Calculated properties

DFT-r2SCAN run on Cs2KCuF6 (space group Fm-3m), -0.8% biaxial strain in the (111) plane finished: average volume per atom = 17.8 Å³/atom
WC run on MgHgTe2 (space group P3m1), at 2 GPa finished: average volume per atom = 32.5 Å³/atom
PET-OMat-S (machine-learned potential) run on cubic YLaAl4 (space group F-43m, cubic) finished: average volume per atom = 21.5 Å³/atom
DFT-PBEsol run on tetragonal SrMgScPt2 (space group I-4m2, tetragonal) finished: average volume per atom = 21.9 Å³/atom
HSE12s run on monoclinic Pt6CdAg3 (space group Pm, monoclinic), +2.25% biaxial strain in the (010) plane finished: average volume per atom = 16.4 Å³/atom
Stillinger-Weber (force field) run on tetragonal ordered CdS0.5Se0.25Te0.25 (space group I-42m, tetragonal) finished: average volume per atom = 27.7 Å³/atom
rev-vdW-DF2 run on 3R-WS2 (space group R3m, rhombohedral), +1.2% biaxial strain in the (0001) plane finished: average volume per atom = 18.3 Å³/atom [measured: unstrained WS2 (R3m): volume 17.74 Å³/atom (diffraction)]
MS2 run on rhombohedral NaSrSeCl (space group R3m, rhombohedral) finished: average volume per atom = 28.1 Å³/atom
DFT (LDA) run on triclinic AgCuCdSnSe2S2 (space group P1, triclinic) finished: average volume per atom = 23.2 Å³/atom
rigid-ion Morse (force field) run on tetragonal rutile SnO2 finished: average volume per atom = 12.0 Å³/atom [measured: volume 11.92 Å³/atom (diffraction)]
HISS+SOC run on trigonal BaHfV2O8 (space group P-3m1, trigonal) finished: average volume per atom = 16.4 Å³/atom
DFT-PBEsol run on AuZn5 (space group P-62m), -1.5% biaxial strain in the (0001) plane finished: average volume per atom = 14.2 Å³/atom
DFT (LDA) run on cubic ZrRuFeSn (space group F-43m, cubic) finished: average volume per atom = 15.3 Å³/atom
r2SCAN+SOC run on orthorhombic ordered Al1.5Ga0.5CO (space group Fmm2, orthorhombic), +1.6% uniaxial strain along [010] finished: average volume per atom = 11.5 Å³/atom
r2SCAN+D3(BJ) run on triclinic H3BOF4 (space group P-1, triclinic), at 3 GPa finished: average volume per atom = 7.9 Å³/atom [measured: H3BOF4 (P-1) at ambient pressure: volume 9.84 Å³/atom (diffraction)]
DFT-HSE06 run on orthorhombic VPd5 (space group Cmmm, orthorhombic) finished: average volume per atom = 14.9 Å³/atom
DFT-PBEsol run on trigonal SrBiAsO6 (space group P312, trigonal) finished: average volume per atom = 14.3 Å³/atom
DFT (LDA) run on half-Heusler HfPtGe (space group F-43m, cubic), at 5 GPa finished: average volume per atom = 18.0 Å³/atom
DFT-r2SCAN run on L12 TiIr3 finished: average volume per atom = 14.3 Å³/atom [measured: volume 14.36 Å³/atom (diffraction)]
AM05 run on Cd4SnS5 (space group I4/mmm), at 2 GPa finished: average volume per atom = 20.1 Å³/atom
vdW-DF2 run on wurtzite ZnS (space group P63mc), +1% biaxial strain in the (10-10) plane finished: average volume per atom = 21.9 Å³/atom [measured: unstrained ZnS (P63mc): volume 19.81 Å³/atom (diffraction)]
r2SCAN+rVV10 run on CuMn2InTe4 (space group I-42m) finished: average volume per atom = 30.2 Å³/atom
DFT-r2SCAN run on MgHfIr2 (space group Immm) finished: average volume per atom = 16.0 Å³/atom
DFT-r2SCAN run on rhombohedral Zn3In2Se6 (space group R3, rhombohedral) finished: average volume per atom = 25.7 Å³/atom